Calculated properties

According to DFT (r2SCAN), tetragonal Fe8Co (100) (space group I4/mmm) has an electron work function of 3.72 eV.

According to r2SCAN, against HSE06's band edges, substitutional Na on the Y site in orthorhombic YF3 (space group Pnma) has a depth ΔE of the deepest defect level from the closer of E_c and E_v of 2.86 eV, a defect-related photoluminescence (PL) peak energy of 4.72 eV and a classical barrier for nonradiative carrier capture of 2.08 eV.

Measurements on PbTiO3 (P4mm) find a volume of 12.66 Å³/atom (90 K, diffraction). At the vdW-DF-cx level, cubic PbTiO3 (space group Pm-3m) shows an average volume per atom of 12.1 Å³ per atom.

According to PBEsol against the same mixture relaxed again, rhombohedral Sc3Zr5N8 (space group R-3m) (compare: mixture) has a formation energy with respect to competing phases (PBEsol) of 4 meV atom⁻¹.

According to DFT (r2SCAN), monoclinic Ag7Mg(P2O7)4 (space group C2) has a ΔE_f of -1.71 eV per atom.

According to hybrid DFT (HSE06), triclinic Fe19Si12O48 (space group P-1) has a calculated band gap of 0.63 eV.

According to r2SCAN, without spin-orbit coupling, over all directions, monoclinic Bi2WO6 (space group C2/m) has a conduction-band effective mass of 2.19 m_0.

At the DFT (r2SCAN) level, monoclinic RuPd16Si15 (space group Cm) shows a mass density of 7.86 g cm⁻³, an energy above the convex hull of competing phases of 114 meV atom⁻¹, a cohesive energy E_c of 4.89 eV per atom and a total DOS at the Fermi energy of 0.29 per eV per atom.

According to DFT (r2SCAN), SrSm2FeSe5 (space group I4/mcm) has a mass density of 6.15 g cm⁻³ and an energy above the convex hull of competing phases of 98 meV atom⁻¹.

According to r2SCAN+U, Zn4Fe4Rh3VO16 (space group C2/m) has a ΔE_f of -1.62 eV per atom.

At the harmonic phonons (r2SCAN+U, with PBEsol+U's Born charges) level, monoclinic Ti2Si2O7 (space group C2/m) shows a minimum Γ-point optical phonon frequency using r2SCAN with a Hubbard U correction (imaginary modes negative) of -49 cm⁻¹, a r2SCAN+U maximum zone-center phonon frequency without the nonanalytic correction of 1173 cm⁻¹, a r2SCAN+U frequency of the lowest cell-doubling zone-boundary phonon (imaginary modes listed as negative) of -149 cm⁻¹, a frequency of the most unstable phonon mode from r²SCAN+U (negative, or 0 if all modes are stable) of -149 cm⁻¹ and a maximum phonon frequency ω_max calculated with r²SCAN+U of 1237 cm⁻¹.

According to r2SCAN+U, triclinic Sr16AgCo7Te8O48 (space group P-1) has a bulk modulus B_0 of 136 GPa.

In the lab, LuMn6Ge6 (P6/mmm) shows a volume of 14.62 Å³/atom (diffraction). At the DFT (r2SCAN) level, LuMn6Ge6 (space group P6/mmm) shows an average volume per atom of 14.4 Å³ per atom.

At the r2SCAN+rVV10 level, Ruddlesden-Popper Sr2TiO4 (110) shows a surface energy σ of 1.20 J m-2.

According to DFT (r2SCAN), a He interstitial in trigonal La2Ga6Al (space group P-3m1) has a binding energy (BE) of one additional He atom of -2.14 eV, a V(host + one He atom) − V(host) of 11.4 Å³ and a ΔM_tot of the cell on adding one He atom of 0.00 μB.

At the r2SCAN+rVV10 level, orthorhombic MgSnAsP (211) (space group I212121) shows a surface energy σ of 0.90 J m-2.

At the DFT (r2SCAN) level, hexagonal La5Ge3 (space group P63/mcm) shows a magnetization M of 0.33 Bohr magnetons per atom.

Measurements on CeRhAl4Si2 (P4/mmm) find an ordered moment of 1.14 μB (for Ce, at 3.2 K, by neutron diffraction, on a powder). According to DFT (r2SCAN), tetragonal CeRhAl4Si2 (space group P4/mmm) (remark: the magnetic order is undecided) has a max. atomic moment of 0.91 μB, a J_s of 0.08 T, a magnitude of the spin polarization at the Fermi level of 3 % and a FM stabilisation energy against the most favourable competing order of 0.0 meV per magnetic atom.

According to r2SCAN+U, monoclinic Mn5O8 (space group C2/m) has a calculated minimum direct band gap of 1.53 eV.

According to DFT (r2SCAN), orthorhombic Pd4AlSi (130) (space group Pmc21) has an electron work function of 4.79 eV.

At the DFT (r2SCAN) level, the (100) surface of Cs2CeO3 (space group Cmc21) shows a surface energy σ of 0.31 J m-2.

At the DFT (r2SCAN) level, MgTiN2 (space group R-3m) shows a vertical energy gap from the conduction band edge to the next band up of 2.46 eV, a minimum splitting between the top two valence bands near the VBM of 0.00 eV, a m_h* along the lightest direction of 0.35 m_0, a highest hole effective mass in any crystal direction of 2.19 m_0, an absolute VBM offset between spin channels of 0.00 eV and a splitting between the top two valence bands at the VBM of 0.00 eV.

At the hybrid DFT (HSE06) level, α-quartz-type GaAsO4 shows a calculated minimum direct band gap of 5.49 eV and a calculated SOC-corrected band gap of 5.41 eV.

At the DFT (r2SCAN) level, orthorhombic PtSi (011) (remark: on (011), nearest to Si) shows a kinetic barrier to dissociative adsorption of H2 gas with the r2SCAN meta-GGA of 0.302 eV and a H2 dissociation TS energy (r2SCAN) of 0.30 eV.

At the r2SCAN+rVV10 level, Rb5TlSe4 (space group P21/m) shows an average volume per atom of 36.8 Å³ per atom.

According to DFT (r2SCAN), cubic Cu23In6 (space group Fm-3m) has a ΔE_OH* (r2SCAN) of -0.89 eV, a Cl adsorption energy (r2SCAN) of -1.91 eV and a r2SCAN adsorption energy of Cl relative to that of OH of -1.02 eV.

At the r2SCAN+rVV10 level, tetragonal In4GeSb2Te (space group I-42m) shows an average volume per atom of 33.5 Å³ per atom.

At the r2SCAN+rVV10 level, orthorhombic SrCaCuGe3 (space group Fmmm) shows a mass density of 5.06 g cm⁻³, an energy above the convex hull of competing phases of 1 meV atom⁻¹, a cohesive energy E_c of 4.03 eV per atom and a total DOS at the Fermi energy of 0.15 per eV per atom.

According to r2SCAN+rVV10, tetragonal Ta3Ga2 (space group P4/mbm) has an elongation of the equilibrium crystal habit of 1, a Wulff shape flatness of 1.011, an area fraction of the dominant facet family in the Wulff shape of 57 %, a Wulff-shape surface energy Σγ_hkl A_hkl/ΣA_hkl of 2.80 J m-2, a nanoparticle formation energy (size 5 nm) of -0.023 eV per atom and a sphericity of the equilibrium crystal shape of 0.96.

According to HSE06+D3, Sc4C3 (space group I-43d) has a calculated minimum direct band gap of 0.87 eV, a mass density of 4.04 g cm⁻³ and an energy above the convex hull of competing phases of -82 meV atom⁻¹.

At the DFT (r2SCAN) level, tetragonal Ca4Hg3Sb (100) (space group I4/mmm) shows a surface energy σ of 0.66 J m-2.

According to DFT (r2SCAN), tetragonal Ga2SnTe (112) (space group I-42d) has a surface energy σ of 0.59 J m-2.